DFT results

When Sr5Se4Te (Immm) (+3.6% uniaxial strain along [001]) is calculated with DFT-PBEsol, the theoretical smallest direct gap is 1.849 eV. We ran DFT-PBEsol on AsBeK2PRb2 (#160) (-3% axial strain in the [11-20] direction) and found that its lowest optical phonon at the zone centre (negative if imaginary) is 39.44 cm⁻¹. We ran DFT-PBEsol on Li3PO4 (P-3m1) (remark: doubtful: it includes the strain energy of another functional's geometry) and found that its formation energy is -2.46 eV/atom. In the lab, Li3PO4 (Pmn21) shows a formation enthalpy of -2096 kJ/mol (powder, 298.15 K, evaluated thermochemical data). We ran DFT-r2SCAN on CdGa2Se2Te2 (#5) and found that its volume is 29.5 Å³/atom. When Ag3Au2 (#166) is calculated with r2SCAN+rVV10, the volume is 17.0 Å³/atom. We ran DFT (LDA) on C5Sc8Si (#82) (remark: doubtful: it includes the strain energy of another functional's geometry) and found that its formation energy is -0.46 eV/atom. When AlMgSrZn (#216) (1.5 GPa) is calculated with DFT-HSE06 (remark: without LO-TO splitting), the highest zone-center phonon frequency is 228 cm-1. When AcCsS2 (#194) is calculated with DFT (LDA), the bulk modulus is 41 GPa.